HfIr₂Zn (space group P4/mmm, No. 123) was studied in HSE06, where its volume equals 15.3 Å³/atom.

Within GFN1-xTB (tight binding), ordered Sn₀.₁₂₅Ge₀.₁₂₅Si₀.₇₅ (space group Pmm2, No. 25) (at 2 GPa) is found to have a volume of 22.8 Å³/atom.

Au₂ZnSnTe₄ (space group I-42m, No. 121) (on the lattice of Ag2ZnSnTe4) was studied in r2SCAN, where its mean distance to the nearest neighbour equals 2.729 Å and its mean distance from the Au site to its 4 nearest neighbours equals 2.742 Å.

ordered Al₂CS₀.₅Se₀.₅ (space group I-4, No. 82) was studied in r2SCAN, where its hole mass (harmonic mean over directions) equals 0.465 m_e.

GeSi6C (space group R3m) (+1.6% uniaxial strain along [1-100]) was studied in r2SCAN+SOC, where its density of states within about 0.2 eV of the Fermi level equals 0.036 states/eV per atom.

KAlO3 (space group P4mm) was studied in SevenNet-0 (machine-learned potential), where its lowest optical phonon at the zone centre (negative if imaginary) equals 103.7 cm⁻¹.

Within r2SCAN+SOC, SrAg₅ (space group P6/mmm, No. 191) is found to have a formation energy of -0.18 eV/atom.

LaTi₂Ge₄ (space group I4/mmm, No. 139) was studied in r2SCAN, where its formation energy equals -0.49 eV/atom.

Au3AgZn2 (space group P4/mmm) was studied in HSE06 (remark: doubtful: it relaxed to a cell whose proportions differ from the given one's by over 8%), where its lowest optical phonon at the zone centre (negative if imaginary) equals 54.75 cm⁻¹.

Measurements on unstrained LaAlO3 (R-3c) find a refractive index of 2 (at 1240 nm, spectroscopic ellipsometry). rhombohedral LaAlO3 (space group R-3c) (-4.5% biaxial strain in the (0001) plane, other dimensions held) was studied in HSE06+BSE, where its refractive index at 589 nm with excitons equals 2.164.

Within HSE06, ordered AgGe₂Sb₂.₅As₀.₅ (space group Cm, No. 8) is found to have a calculated band gap of 0.00 eV.

cotunnite-type SrH₂ (space group Pnma, No. 62) was studied in PBEsol, where its calculated band gap equals 2.85 eV.

Ca6Si2O (space group Fm-3m) was studied in SG4 (remark: without LO-TO splitting), where its highest zone-center phonon equals 359 cm-1.

V₃Cu₂ (space group I4/mmm, No. 139) was studied in SevenNet-0 (machine-learned potential), where its formation energy equals 0.06 eV/atom.

Within HISS, NiLi₇ (space group Fm-3m, No. 225) is found to have a calculated band gap of 0.00 eV.

half-Heusler TaCoSn (space group F-43m) was studied in r2SCAN, where its electron effective mass equals 1.21 m_e.

Within PBEsol, W₄Nb₂C₃Si₃ (space group P3m1, No. 156) is found to have an elastic constant C33 of 449.3 GPa, an elastic constant C44 of 192.5 GPa, a Poisson's ratio (Hill average) of 0.304, a longitudinal speed of sound in a polycrystal of 6.205 km/s, a transverse speed of sound in a polycrystal of 3.290 km/s and an elastic Debye temperature of 468.7 K.

CaTiF₆ (space group Fm-3m, No. 225) was studied in r2SCAN+D3(BJ)-ATM, where its static dielectric constant equals 5.8.

Ag₃SO₄F (space group P-43m, No. 215) (at 16 GPa) was studied in HISS, where its volume equals 12.0 Å³/atom.

CSi₃ (space group P-6m2, No. 187) (+2.25% biaxial strain in the (0001) plane, other dimensions held) was studied in r2SCAN, where its mean distance to the nearest neighbour equals 2.052 Å, its shortest distance from C to its first shell of neighbours equals 1.929 Å and its longest distance from C to its first shell of neighbours equals 2.097 Å.

Within HSE06, SrCdO₂ (space group P3₁21, No. 152) is found to have a calculated band gap of 2.84 eV.

Within HSE06, Ti₄GaGe (space group P4/mmm, No. 123) (on the lattice of V4GaGe) is found to have a calculated band gap of 0.00 eV.

Within r2SCAN, Sc₂ZnGeN₄ (space group I-4, No. 82) (+0.8% biaxial strain in the (110) plane) is found to have a static dielectric constant of 11.8.

Au₂AgZn (space group P4/mmm, No. 123) (at 4 GPa) was studied in HISS, where its calculated band gap equals 0.00 eV.

L21 TiCu₂In was studied in PBEsol+SOC, where its density of states within about 0.2 eV of the Fermi level equals 0.484 states/eV per atom and its mean Fermi velocity equals 4.388 10⁵ m/s.

Within PBEsol, Sc₂RuPt (space group P4/mmm, No. 123) is found to have a lattice constant a of 3.234 Å, a lattice constant c of 6.299 Å, a density of 9.733 g/cm³, a mean distance to the nearest neighbour of 2.760 Å, a shortest distance from Sc to its first shell of neighbours of 2.744 Å and a longest distance from Sc to its first shell of neighbours of 3.264 Å.

ordered Ba₀.₅Sr₀.₅TeO₃ (space group R-3, No. 148) was studied in HSE06, where its volume equals 19.6 Å³/atom.

Within N12-SX, Mg₃Zn₃S₂Te₃Se (space group Cm, No. 8) (+2% uniaxial strain along [010], other dimensions held) is found to have a calculated band gap of 2.59 eV.

Pd₂CdZn₆ (space group P-62m, No. 189) was studied in HSE06 (remark: doubtful: it includes the strain energy of another functional's geometry), where its formation energy equals -0.27 eV/atom.

Mn₃Sn (space group Pm-3m, No. 221) was studied in MS-PBEl (remark: not the ground state), where its magnetic moment equals 2.37 μB/atom.

Within PET-OMAD-S (machine-learned potential), WRu2Si (space group P4/mmm) (remark: without LO-TO splitting) is found to have a highest zone-center phonon of 359 cm-1.

AgTl₂AlF₆ (space group Fm-3m, No. 225) was studied in HSE06, where its volume equals 15.9 Å³/atom.